Within DFT (r2SCAN), HfTa6Mo5 (space group Immm, no. 71) is found to have a volume per atom of 17.1 Å^3/atom.
ScHf2Sn (space group P4/mmm, no. 123) was studied in DFT (r2SCAN), where its volume per atom equals 21.7 Å^3/atom.
BaTa4O6 (space group P4/mmm) was studied in DFT (r2SCAN), where its volume per atom equals 13.0 Å^3/atom.
Sc4Ti3O12 (space group P-1, no. 2) was studied in DFT (r2SCAN), where its volume per atom equals 10.7 Å^3/atom.
LaNi2Sn2 (space group I4/mmm) was studied in DFT (r2SCAN), where its volume per atom equals 20.8 Å^3/atom.
Within DFT (r2SCAN), ZrSi2 (space group Cmcm, no. 63) is found to have a volume per atom of 16.8 Å^3/atom. Experiment gives ZrSi2 (Cmcm) a volume of 16.79 Å³/atom (diffraction).
Sc3Fe7B2 (space group R-3m) was studied in DFT (r2SCAN), where its volume per atom equals 12.7 Å^3/atom.
Within DFT (r2SCAN), TbNb2Fe9 (space group R-3m, no. 166) is found to have a volume per atom of 14.0 Å^3/atom.
Within DFT (r2SCAN), Nb2CoGa3 (space group P63/mmc, no. 194) is found to have a volume per atom of 14.6 Å^3/atom.
SrV3O8 (space group C2/m) was studied in r2SCAN+U, where its volume per atom equals 14.1 Å^3/atom.
Within DFT (r2SCAN), Zr2CoGa8 (space group P4/mmm) is found to have a volume per atom of 16.3 Å^3/atom.
Within r2SCAN+rVV10, In5SnSb3Te (space group C2221, no. 20) is found to have a volume per atom of 35.1 Å^3/atom.
Within rev-vdW-DF2, Al4C2SeS (space group I-4) is found to have a volume per atom of 16.0 Å^3/atom.
Within r2SCAN+U, LiGdMo2O8 (space group P2/c, no. 13) is found to have a volume per atom of 12.3 Å^3/atom.
Within r2SCAN+U, Mg2Ni3O8 (space group C2/m, no. 12) is found to have a volume per atom of 9.6 Å^3/atom.
Pr2ZnSb4 (space group P-4m2, no. 115) was studied in DFT (r2SCAN), where its volume per atom equals 28.2 Å^3/atom.
Within DFT (r2SCAN), ZnInAsTe (space group Pmn21) is found to have a volume per atom of 28.6 Å^3/atom.
ScNiSn (space group Pnma, no. 62) was studied in DFT (r2SCAN), where its volume per atom equals 18.0 Å^3/atom. Experimentally, it has a volume of 18.03 Å³/atom (diffraction).
sulvanite-type Cu3VTe4 was studied in DFT (r2SCAN), where its volume per atom equals 25.8 Å^3/atom.
MnRh3 (space group Pm-3m, no. 221) was studied in DFT (r2SCAN), where its volume per atom equals 13.7 Å^3/atom.
ScTaOs2 (space group Fm-3m, no. 225) was studied in DFT (r2SCAN), where its volume per atom equals 16.1 Å^3/atom.
ordered ZnTe0.5Se0.5 (space group P-4m2, no. 115) was studied in DFT (r2SCAN), where its volume per atom equals 25.6 Å^3/atom.
Nb2O2(Se2O5)(SeO3)2 (space group Pc, no. 7) was studied in r2SCAN+rVV10, where its volume per atom equals 14.1 Å^3/atom.
Within DFT (r2SCAN), ErBe13 (space group Fm-3c, no. 226) is found to have a volume per atom of 9.3 Å^3/atom.
triclinic FeVO4 was studied in r2SCAN+U, where its volume per atom equals 13.0 Å^3/atom. Experimentally, it has a volume of 12.85 Å³/atom (diffraction).
Y3Ru (space group Pnma, no. 62) was studied in DFT (PBEsol), where its volume per atom equals 25.7 Å^3/atom.
Within DFT (r2SCAN), FeGa3 (space group P42/mnm) is found to have a volume per atom of 15.5 Å^3/atom. Experiment gives FeGa3 (P42/mnm) a volume of 16.07 Å³/atom (diffraction).
YPd2Ge (space group Pnma) was studied in DFT (r2SCAN), where its volume per atom equals 18.2 Å^3/atom.
Sc6Fe2Tl (space group Immm, no. 71) was studied in DFT (r2SCAN), where its volume per atom equals 21.0 Å^3/atom.
Within DFT (r2SCAN), BaZnSn3 (space group I4mm, no. 107) is found to have a volume per atom of 28.7 Å^3/atom.
MgAl5O8 (space group F-43m, no. 216) was studied in DFT (r2SCAN), where its volume per atom equals 9.6 Å^3/atom.
Within DFT (r2SCAN), epsilon-Au3In is found to have a volume per atom of 18.4 Å^3/atom. When it is measured, the volume is 17.98 Å³/atom (diffraction).